Simulation summary

Task: estimate the LDA result for the (100) surface of Y<sub>2</sub>InSn<sub>2</sub> (#127) (3.9 Å thick film) (remark: doubtful: it includes the strain energy of another functional's geometry).
Answer: γ<sub>surf</sub> 1.06 J/m²

Task: estimate the HSE06 result for the (110) surface of ScHfRhCo (#216) (6.7 Å thick film).
Answer: theoretical band gap E<sub>g</sub> 0.00 eV

Task: estimate the HSE06 result for the (110) surface of MgYScAl (F-43m) (7.5 Å film).
Answer: workfunction 3.94 eV

Q: What does r2SCAN give for Mo<sub>4</sub>Rh<sub>8</sub>CoNi<sub>3</sub> (#8)?
A: The average volume per atom is 13.3 Å^3/atom.

Task: estimate the PBEsol result for the (10-11) surface of Y<sub>2</sub>C electride (6.1 Å thick film).
Answer: mean density of states in a window of roughly ±0.2 eV centred on E<sub>F</sub> 1.340 states/eV per atom

Task: estimate the HSE06 result for RbGeO6I (P312).
Answer: cell length a 5.028 Å, lattice constant c 6.464 Å, ρ 4.471 g cm⁻³, ⟨d<sub>NN</sub>⟩ 1.996 Å and smallest interatomic separation 1.879 Å

Task: estimate the PET-MAD-S 1.6 (machine-learned potential) result for Cu<sub>3</sub>AsS<sub>4</sub> (#215).
Answer: average volume per atom 18.2 Å^3/atom
In experiments on Cu3AsS4 (Pmn21), the volume is 18.27 Å³/atom (diffraction).

Task: estimate the PBEsol result for In4TeS3 (Pm).
Answer: arithmetic mean of the Voigt and Reuss shear moduli 19.43 GPa, E<sub>VRH</sub> 48.43 GPa and Poisson's ratio (Hill) 0.246